In3Se (Imm2) was studied in HSEsol, where its volume per atom equals 26.0 Å3/atom.

Within PET-OMat-S (machine-learned potential), In3AlP4 (Cmmm) is found to have a volume per atom of 19.9 Å3/atom.

AuNiP (P4/nmm) was studied in MACE-MPA-0 (machine-learned potential), where its volume per atom equals 14.8 Å3/atom.

Zn2V3MnO8 (R-3m) ((0001) in-plane biaxial strain of -1.5%) was studied in MACE-MPA-0 (machine-learned potential), where its volume per atom equals 11.1 Å3/atom.

Si2C3 (C2/m) (-1% strain applied along the [100] axis) was studied in PBEsol+D3(BJ), where its volume per atom equals 9.8 Å3/atom.

Within PET-OMAD-S (machine-learned potential), SnGe12Si (R3m) is found to have a volume per atom of 23.3 Å3/atom.

Within rVV10, SnMoS2Se2 (Pm) (under 8 GPa pressure) is found to have a volume per atom of 20.2 Å3/atom.

MgIn2O4 (magnesium indate) (Cmce) was studied in PBEsol, where its volume per atom equals 12.3 Å3/atom.

Within r²SCAN, YCo (Cmcm) (-1% strain applied along the [100] axis) is found to have a volume per atom of 20.0 Å3/atom.

Within r²SCAN+rVV10, Mo3WTe2S2Se4 (Pm) is found to have a volume per atom of 21.5 Å3/atom.

Within r²SCAN, MgMoN2 (P63/mmc) is found to have a volume per atom of 9.6 Å3/atom. Measurements on it find a volume of 9.68 Å³/atom (298 K, diffraction).

Within r²SCAN, LaPdIn4Ga2 (P4/mmm) is found to have a volume per atom of 22.8 Å3/atom.

Within PET-OMat-S (machine-learned potential), AuAg2Sn4 (C2/m) ((001) in-plane biaxial strain of -1.5%) is found to have a volume per atom of 23.9 Å3/atom.

Within MACE-MPA-0 (machine-learned potential), NaBiS2 (sodium bismuth disulfide) (I41/amd) (-0.5% strain applied along the [110] axis) is found to have a volume per atom of 24.0 Å3/atom.

HfGeTe4 (Cmc21) (under 1.5 GPa pressure) was studied in vdW-DF3-opt2, where its volume per atom equals 27.9 Å3/atom. Measurements on HfGeTe4 (Cmc21) at ambient pressure find a volume of 29.03 Å³/atom (290 K, diffraction).

Within vdW-DF2, HfCoGe2 (P4/nmm) is found to have a volume per atom of 17.2 Å3/atom.

SnGeO4 (Cmmm) was studied in SevenNet-0 (machine-learned potential), where its volume per atom equals 11.1 Å3/atom.

NiPd5Si3 (I-4m2) was studied in r²SCAN, where its volume per atom equals 14.8 Å3/atom.

MgNi2Ga (Fm-3m) was studied in LDA, where its volume per atom equals 12.0 Å3/atom.

Within r²SCAN, LuNiIn2 (Cmcm) ((001) in-plane biaxial strain of -1.2%) is found to have a volume per atom of 19.7 Å3/atom.

In2NiAu3Sn3 (P3m1) was studied in r²SCAN, where its volume per atom equals 22.7 Å3/atom.

Ba2TcSe4 (I4/mmm) was studied in PBEsol, where its volume per atom equals 27.0 Å3/atom.

Mg4HgPbSe4Te2 (Cm) (-1.5% biaxial strain in the (010) plane) was studied in r²SCAN, where its volume per atom equals 30.3 Å3/atom.

Within rVV10, NbPt4Se8Te2 (P3m1) ((0001) in-plane biaxial strain of +2.4%) is found to have a volume per atom of 23.5 Å3/atom.

SnGeBi4Se8 (R3m) was studied in MACE-MPA-0 (machine-learned potential), where its volume per atom equals 32.0 Å3/atom.

Ba2AsH (P4/nmm) was studied in HSE06, where its volume per atom equals 28.6 Å3/atom.

Within HSE06, Sr2SnH8 (C2/m) (+2% biaxial strain in the (001) plane) is found to have a volume per atom of 15.2 Å3/atom.

Sc2AsSb (R-3m) was studied in TM, where its volume per atom equals 22.3 Å3/atom.

Within PBEsol, B3P2As (Pmm2) (under 16 GPa pressure) is found to have a volume per atom of 11.2 Å3/atom.

Within PET-OMat-S (machine-learned potential), CuPbH6 (R-3m) is found to have a volume per atom of 9.4 Å3/atom.

Within MACE-MPA-0+D3(BJ) (machine-learned potential), C10H20N6NiO8S2 (P-1) (under 2 GPa pressure) is found to have a volume per atom of 9.1 Å3/atom. In experiments on C10H20N6NiO8S2 (P-1) at ambient pressure, the volume is 9.36 Å³/atom (293 K, diffraction).

fluorite-type PtAl2 (Fm-3m) was studied in LDA, where its volume per atom equals 16.8 Å3/atom. In experiments on it, the volume is 17.20 Å³/atom (diffraction).